Calculated properties

## Zr$_2$ZnN (No. 166)
r2SCAN meta-GGA results
room-temperature resistivity: 38.8 μΩ·cm

## NiCoGeSi$_3$ (No. 160), -0.8% uniaxial strain parallel to [0001]
SevenNet-l3i5 (machine-learned potential) results
remark: without LO-TO splitting
highest phonon wavenumber at q = 0 (without LO–TO splitting): 369 1/cm

## RuVO$_4$ (No. 65), using the TaRuO$_4$ cell parameters
AM05 results
remark: doubtful: the cell isn't fully relaxed
theoretical bandgap: 0.00 eV

## FeCuSrB$_2$ (No. 119)
SevenNet-l3i5 (machine-learned potential) results
remark: without LO-TO splitting
highest phonon wavenumber at q = 0 (without LO–TO splitting): 570 1/cm

## CuLaSi (No. 119)
r2SCAN meta-GGA results
ΔE$_f$: -0.61 eV per atom

## CdBeSeTe (No. 24)
r2SCAN meta-GGA results
remark: without LO-TO splitting
highest phonon wavenumber at q = 0 (without LO–TO splitting): 463 1/cm

## GaLa (No. 11)
r2SCAN meta-GGA results
N(E) within ~0.4 eV of E$_F$: 0.879 states/eV per atom

## Ga$_2$Mg$_3$O$_6$ (No. 160), under biaxial strain of -1.6% in the (0001) plane
DFT (PBEsol) results
lowest optical-branch frequency at the BZ center (negative for an imaginary mode): 59.84 1/cm
average ε$_∞$: 3.601
direction-averaged n(0): 1.898
refractive index difference n$_e$ − n$_o$: -0.046

## Zr2Ga (I4/mcm)
TM results
ΔE$_f$: -0.56 eV per atom
observed: formation enthalpy -160 kJ/mol (give or take 0.022, by direct synthesis calorimetry)

## IrCr (No. 51)
AM05 results
mean atomic volume: 12.6 Å³ per atom

## NaCN (No. 62)
DFT (PBEsol) results
frequency of the highest optical mode at Γ in the computed cell: 2112 1/cm

## MoTi$_3$Si$_2$ (No. 42), under uniaxial strain of +2% in the [010] direction, other dimensions fixed
DFT (PBEsol) results
theoretical bandgap: 0.00 eV

## ilmenite NbLiO$_3$, under biaxial strain of +1% in the (0001) plane
DFT (PBEsol) results
mean atomic volume: 11.2 Å³ per atom
observed: unstrained NbLiO3 (R-3): volume 11.26 Å³/atom (diffraction)

## monoclinic Au₂Fe₃MnC₂ (No. 6)
r²SCAN+rVV10 results
remark: doubtful: it includes the strain energy of another functional's geometry
ΔE$_f$: 0.10 eV per atom

## Al$_4$Ga$_3$ZnFe$_4$ (No. 44)
HSE06 hybrid DFT results
theoretical bandgap: 0.00 eV

## Ga$_2$In$_4$P$_3$As$_3$ (No. 156), at 3 GPa
HSE06 hybrid DFT results
lowest optical-branch frequency at the BZ center (negative for an imaginary mode): 32.36 1/cm

## SnNa$_2$TeO$_6$ (No. 146), -2% uniaxial strain parallel to [0001]
r2SCAN meta-GGA results
mean atomic volume: 12.8 Å³ per atom
observed: unstrained SnNa2TeO6 (P21/c): volume 11.35 Å³/atom (diffraction)

## Ga$_2$MgGe (No. 123)
r2SCAN meta-GGA results
remark: doubtful: it relaxed to a cell whose proportions differ from the given one's by over 8%
N(E) within ~0.2 eV of E$_F$: 0.388 states/eV per atom
mean magnitude of the group velocity on the Fermi surface: 10.44 10⁵ m/s
Voigt–Reuss–Hill shear modulus: 12.37 GPa
polycrystalline Young's modulus (Hill): 34.74 GPa
single-crystal elastic constant C11: 98.70 GPa
single-crystal elastic constant C12: 47.49 GPa

## InSc (P4/mmm)
AM05 results
remark: doubtful: it includes the strain energy of another functional's geometry
ΔE$_f$: -0.48 eV per atom

## ScNi4Sb (F-43m)
PBEsol+DMFT results
maximum dynamically screened moment of a d shell in the paramagnetic state: 0.137 μB
largest unscreened (instantaneous) d-shell local moment: 1.008 μB
mass enhancement m*/m: 1.615

## NaK$_2$SbO$_4$ (No. 82)
r²SCAN+D3(BJ) results
remark: doubtful
directionally averaged hole effective mass (harmonic mean): 7.025 mₑ

## SnGe$_5$ (No. 8)
DFT (PBEsol) results
theoretical bandgap: 0.00 eV

## Ga$_2$PdPtTi$_2$ (No. 187), at 16 GPa
HSE06 hybrid DFT results
remark: without LO-TO splitting
highest phonon wavenumber at q = 0 (without LO–TO splitting): 344 1/cm

## GaFe (No. 63)
HSE06 hybrid DFT results
remark: not the ground state
net magnetic moment μ: 1.34 Bohr magnetons per atom

## MoW$_2$Nb$_3$ (No. 10)
r2SCAN meta-GGA results
theoretical bandgap: 0.00 eV

## GaKRbF$_5$ (No. 47)
r²SCAN+D4 results
lowest optical-branch frequency at the BZ center (negative for an imaginary mode): 65.93 1/cm
average ε$_∞$: 1.915
direction-averaged n(0): 1.384

## ZnPb$_3$STe$_2$Se (No. 6), +2.4% uniaxial strain parallel to [001]
DFT (PBEsol) results
total energy per atom referenced to zero strain: 1.499 meV atom⁻¹
axial stress under uniaxial loading (tensile positive): 0.678 GPa

## Ba$_2$CN$_2$BrI (No. 8), at 1.5 GPa
SOGGA results
theoretical minimum direct band gap: 3.912 eV

## Sc$_3$Sb$_2$ (No. 166), using the Sc$_3$Bi$_2$ cell parameters
PET-OMAD-S (machine-learned potential) results
remark: without LO-TO splitting
highest phonon wavenumber at q = 0 (without LO–TO splitting): 267 1/cm

## AgCo$_2$Sc (No. 123)
DFT (PBEsol) results
ΔE$_f$: 0.00 eV per atom

## CdGeAsSb (No. 9), under biaxial strain of +1% in the (100) plane
DFT (PBEsol) results
mean atomic volume: 28.2 Å³ per atom

## MgMnSr$_2$O$_2$Se$_2$ (No. 8)
PBEsol+DMFT results
maximum dynamically screened moment of a d shell in the paramagnetic state: 4.777 μB
largest unscreened (instantaneous) d-shell local moment: 4.801 μB